Simulation summary

Hf2Nb2CN3 (Pm); SCAN (remark: doubtful: it includes the strain energy of another functional's geometry); formation enthalpy: -1.4 eV per atom
Fe2GeC4 (Fd-3m, cubic); PBEsol; formation enthalpy: 1.1 eV per atom
CuAl (R-3m, rhombohedral); r²SCAN; formation enthalpy: -0.1 eV per atom [experiment: CuAl (η2, C2/m): formation enthalpy -39.9 kJ/mol]
NbHf2TiO8 (Cmm2, orthorhombic); SevenNet-l3i5 (machine-learned potential); formation enthalpy: -3.1 eV per atom
fluorite-type germanium oxide; SevenNet-l3i5 (machine-learned potential); formation enthalpy: -1.0 eV per atom [experiment: GeO2 (phase not stated): formation enthalpy -580 kJ/mol (298 K)]
Ge2Bi2Te5 (Cm); PBEsol (remark: doubtful: it includes the strain energy of another functional's geometry); formation enthalpy: -0.1 eV per atom [experiment: Ge2Bi2Te5 (P-3m1): formation enthalpy -210 kJ/mol (powder, 298 K, EMF of concentration cells)]
Al3InO6 (R-3, rhombohedral); PBEsol; formation enthalpy: -2.6 eV per atom
TiZrSn2O6 (Pmm2, orthorhombic); WC (remark: doubtful: it includes the strain energy of another functional's geometry); formation enthalpy: -2.4 eV per atom
GaAlS2Te (Imm2, orthorhombic); PBEsol; formation enthalpy: -0.7 eV per atom
Cu2AgPt (R3m, rhombohedral); r²SCAN (remark: doubtful: it includes the strain energy of another functional's geometry); formation enthalpy: 0.0 eV per atom
Lu3GeN3O2 (Fmm2, orthorhombic); r²SCAN; formation enthalpy: -2.1 eV per atom
Fe3CoPdNi (Amm2); PET-OMat-S (machine-learned potential); formation enthalpy: 0.0 eV per atom
MoTiSe2Te2 (P3m1, trigonal); PBE+D3(BJ); formation enthalpy: -0.6 eV per atom
Al8Cu3Ir (C2, monoclinic); r²SCAN (remark: doubtful: it includes the strain energy of another functional's geometry); formation enthalpy: -0.3 eV per atom
Rb2Cs2Cl3Br (P4mm, tetragonal); PBEsol (remark: doubtful: it includes the strain energy of another functional's geometry); formation enthalpy: -1.9 eV per atom
In2NP (R3m, rhombohedral); PET-OMat-S (machine-learned potential); formation enthalpy: 0.1 eV per atom
Mg2GeSiO6 (R3, rhombohedral); PBEsol; formation enthalpy: -2.6 eV per atom
ScInN2 (P3m1, trigonal); SevenNet-0 (machine-learned potential); formation enthalpy: -0.8 eV per atom
GaInPSb (P3m1, trigonal); PBE; formation enthalpy: -0.1 eV per atom
Ru3Sb (Pm-3m); r²SCAN; formation enthalpy: 0.3 eV per atom
Mn2LiTe4 (Fd-3m, cubic), FM ordering; LDA (remark: doubtful: it includes the strain energy of another functional's geometry); formation enthalpy: -0.1 eV per atom
Cd2MgS2Se (P3m1, trigonal); vdW-DF-cx; formation enthalpy: -0.9 eV per atom
SnTiPb2O6 (P4/mmm, tetragonal); PBE; formation enthalpy: -1.8 eV per atom
Sn2OF2 (C2/m, monoclinic); SevenNet-0 (machine-learned potential) (remark: doubtful: it includes the strain energy of another functional's geometry); formation enthalpy: -1.9 eV per atom
BeSnS2 (P-6m2, hexagonal); PW91 (remark: doubtful: it includes the strain energy of another functional's geometry); formation enthalpy: -0.6 eV per atom
LaScGa2O6 (I-42m); SevenNet-l3i5 (machine-learned potential); formation enthalpy: -2.5 eV per atom
Ta3SbN4O4 (Cm, monoclinic); rSCAN (remark: doubtful: it includes the strain energy of another functional's geometry); formation enthalpy: -1.7 eV per atom
VTiC (P3m1, trigonal); optB88-vdW (remark: doubtful: it includes the strain energy of another functional's geometry); formation enthalpy: -0.6 eV per atom
AsVSe2Te2 (P2/m, monoclinic); PBE+D3(BJ); formation enthalpy: -0.2 eV per atom
indium sesquioxide (C2/m, monoclinic); r²SCAN; formation enthalpy: -1.8 eV per atom [experiment: In2O3 (Ia-3): formation enthalpy -930.9 kJ/mol (298 K)]
SnZnPCl, sheet; PBE; formation enthalpy: -0.2 eV per atom
Ga7AlBi8 (P-4m2); PBE (remark: doubtful: it includes the strain energy of another functional's geometry); formation enthalpy: 0.0 eV per atom